cadmium manganese selenide (Cd$_3$MnSe$_4$) (P$\bar{4}$3m, no. 215) by r²SCAN+rVV10 -> atomic volume 27 Å^3/atom
La2CoSi3 (P6/mmm) by r2SCAN meta-GGA -> atomic volume 21 Å^3/atom
F5 K2 Na1 Nb1 O1 (I4mm, no. 107) by r2SCAN meta-GGA -> atomic volume 15 Å^3/atom
rubidium copper cobalt fluoride (Rb$_2$Cu$_3$CoF$_{12}$) (C2/m, no. 12) by r²SCAN+U -> atomic volume 15 Å^3/atom
FrYZnSe3 (Cmcm) by r²SCAN+rVV10 -> atomic volume 30 Å^3/atom
barium calcium tin telluride (Ba$_2$CaSnTe$_4$) (P2/m, no. 10) by r²SCAN+rVV10 -> atomic volume 37 Å^3/atom
intermetallic Mg$_4$Pd$_2$In (P6$_3$/mmc, no. 194) by r2SCAN meta-GGA -> atomic volume 19 Å^3/atom
cesium strontium tin chloride (Cs$_3$SrSn$_2$Cl$_9$) (P$\bar{3}$m1, no. 164) by r²SCAN+rVV10 -> atomic volume 35 Å^3/atom
Rh5IrZn6 (Cmmm) by r2SCAN meta-GGA -> atomic volume 13 Å^3/atom
intermetallic Ti$_2$Fe (Cmcm, no. 63) by r2SCAN meta-GGA -> atomic volume 14 Å^3/atom
intermetallic MgRhPd$_6$ (P4/mmm, no. 123) by r2SCAN meta-GGA -> atomic volume 15 Å^3/atom
cubic perovskite potassium vanadium trifluoride by r²SCAN+U -> atomic volume 14 Å^3/atom [experiment: volume = 14.10 Å³/atom (diffraction)]
intermetallic ScCo$_4$Ga$_8$ (I4/mmm, no. 139) by r2SCAN meta-GGA -> atomic volume 14 Å^3/atom
Cl2 F2 In2 V1 (C2/m, no. 12) by r²SCAN+U+rVV10 -> atomic volume 21 Å^3/atom
Cs3As2Br6Cl3 (P-3m1) by r²SCAN+rVV10 -> atomic volume 32 Å^3/atom
rubidium thallium chloride (Rb$_4$TlCl$_5$) (I4/m, no. 87) by r²SCAN+rVV10 -> atomic volume 34 Å^3/atom
B2 LaCd by r2SCAN meta-GGA -> atomic volume 30 Å^3/atom [experiment: volume = 29.66 Å³/atom (diffraction)]
SmRe2 (P63/mmc) by r2SCAN meta-GGA -> atomic volume 19 Å^3/atom
strontium calcium ruthenium oxide (Sr$_2$CaRuO$_6$) (Fm$\bar{3}$m, no. 225) by r2SCAN meta-GGA -> atomic volume 14 Å^3/atom
scandium indium boride (Sc$_3$InB$_4$) (Pmmm, no. 47) by r2SCAN meta-GGA -> atomic volume 13 Å^3/atom
intermetallic Ca$_4$Mg$_3$Ag (P4/mmm, no. 123) by r2SCAN meta-GGA -> atomic volume 30 Å^3/atom
SrCa2ZnF8 (P2/m) by r2SCAN meta-GGA -> atomic volume 13 Å^3/atom
intermetallic Sr$_4$Ag (Fdd2, no. 43) by r2SCAN meta-GGA -> atomic volume 50 Å^3/atom
sodium iron oxide (Na$_2$FeO$_3$) (P$\bar{1}$, no. 2) by r²SCAN+U -> atomic volume 11 Å^3/atom
intermetallic SrCu$_6$Zn$_6$ (Immm, no. 71) by r2SCAN meta-GGA -> atomic volume 14 Å^3/atom
yttrium silicide (Y$_2$Si$_3$) (Cmcm, no. 63) by r2SCAN meta-GGA -> atomic volume 20 Å^3/atom
francium iron fluoride (FrFeF$_6$) (R$\bar{3}$m, no. 166) by r²SCAN+U -> atomic volume 18 Å^3/atom
MoPd2 (Immm) by r2SCAN meta-GGA -> atomic volume 15 Å^3/atom
Er1 K1 O8 Se2 (P$\bar{3}$, no. 147) by r2SCAN meta-GGA -> atomic volume 17 Å^3/atom
Ti6RhPd (Cmmm) by r2SCAN meta-GGA -> atomic volume 16 Å^3/atom
C$_7$H$_{10}$OS$_4$Si (P$\bar{1}$, no. 2) by r²SCAN+rVV10 -> atomic volume 12 Å^3/atom [experiment: volume = 12.59 Å³/atom (296 K, diffraction)]
potassium plutonium zirconium selenide (K$_2$Pu$_2$ZrSe$_6$) (C2/m, no. 12) by r²SCAN+rVV10 -> atomic volume 31 Å^3/atom